Calculated properties

[PBEsol] NiSb2 in Pnnm, +0.8% biaxial strain in the (010) plane: average volume per atom = 21 Å3/atom; vs measured: unstrained NiSb2 (Pnnm): volume 20.95 Å³/atom (diffraction)
[PBE+D3(BJ)] ReTaS2Te2 in P3m1, -0.75% biaxial strain in the (0001) plane: strain component in the direction normal to (0001) = 0.384 %
[PBE] AlIrPt in P3m1: crystallographic density D_x = 15.58 g/cm^3, mean nearest-neighbor separation = 2.552 Å, a = 2.832 Å, c lattice constant = 6.359 Å, average distance from the Ir site to its 12 nearest neighbors = 2.781 Å
[SCAN] CdCuMg2 in Fm-3m: density of states N(E) averaged over approximately E_F ± 0.2 eV = 0.262 states/eV per atom, average v_F = 12.83 10⁵ m/s
[PBE+U] FeMn9V2O16 in C2/m: ΔH_f = -2.1 eV per atom
[PBE] Pb2HfTiO6 in Pmm2: average volume per atom = 14 Å3/atom
[PET-OMAD-S (machine-learned potential)] Al2GaScN4 in P3m1: elastic constant C44 = 60.41 GPa, Poisson's ratio (Hill) = 0.310, longitudinal wave speed c_L in a polycrystal = 8.294 km/s, v_t (polycrystal) = 4.351 km/s, elastic-constant Debye temperature T_D = 640.1 K
[r2SCAN+rVV10] AuSbAsCl in P3m1: density of states N(E) averaged over approximately E_F ± 0.4 eV = 0.401 states/eV per atom